Computed values

We ran DFT-PBEsol on Li2NbVSe4 [P-6m2, No. 187] and found that its lattice parameter a is 3.425 Å, its cell length c is 13.39 Å, its mass density is 5.783 g/cm³, its ⟨d_NN⟩ is 2.565 Å and its smallest interatomic separation is 2.500 Å. When the Al_Ge defect in stannite CZGSe [I-42m, No. 121] (1/4 substitution) is calculated with DFT-r2SCAN, the lattice parameter a is 5.566 Å, the cell length c is 11.21 Å, the mean dopant-site bond length (CN = 4) is 2.399 Å and the volume change per atom is -0.256 %. When vanadium at the Ge position in thortveitite-type scandium pyrogermanate (12.5% V doping) is calculated with DFT-HSE06, the lattice parameter a is 6.502 Å, the unit cell dimension b is 8.753 Å, the cell length c is 4.936 Å, the mean dopant-site bond length (CN = 4) is 1.795 Å and the volume change per atom is 0.116 %. Measurements on SrMo6S8 (R-3) find a = 9.23, c = 11.47 Å (rhombohedral, hexagonal axes). We ran DFT-r2SCAN on Chevrel-phase SrMo6S8 and found that its lattice parameter a is 9.289 Å and its cell length c is 11.61 Å. When Y substituting for Sc in LaScZn4 [F-43m] (1 in 4) is calculated with DFT-PBEsol, the lattice parameter a is 7.620 Å, the mean dopant-site bond length (CN = 16) is 3.213 Å and the volume change per atom is 1.367 %. We ran DFT-r2SCAN on In substituting for Ru in RuN2 [Pnnm] (1 in 8) and found that its lattice parameter a is 4.064 Å, its unit cell dimension b is 4.922 Å, its cell length c is 2.786 Å, its mean dopant-site bond length (CN = 6) is 2.227 Å and its volume change per atom is 3.437 %. We ran DFT-r2SCAN on SnGe11 [P31m, No. 157] and found that its lattice parameter a is 7.021 Å and its cell length c is 6.681 Å. We ran DFT-HSE06 on As substituting for Se in AuGaSe2 [P42/m] (1 in 16) and found that its lattice parameter a is 6.558 Å, its cell length c is 6.454 Å, its mean dopant-site bond length (CN = 3) is 2.419 Å and its volume change per atom is 1.575 %. When Mg5ZnGa2 [P6_3/mmc, No. 194] is calculated with DFT-r2SCAN, the lattice parameter a is 4.619 Å and the cell length c is 17.53 Å. When the Sb_Sc defect (site 1 of 3) in Sc4InBiO [P2_1/m, No. 11] (1/16 substitution) is calculated with DFT-r2SCAN, the lattice parameter a is 6.216 Å, the unit cell dimension b is 6.144 Å, the cell length c is 8.251 Å, the mean nearest-neighbor distance d_NN of the dopant site is 2.856 Å and the volume change per atom is 1.348 %. We ran DFT-r2SCAN on pyrite-type palladium pernitride (remark: doubtful) and found that its lattice parameter a is 5.034 Å. Experimentally, ScF3 (Pm-3m) has a = 4.016 Å (single crystal, 300 K, synchrotron X-ray diffraction). When scandium trifluoride (ScF3) [Pm-3m, No. 221] is calculated with DFT-HSE06, the lattice parameter a is 4.034 Å.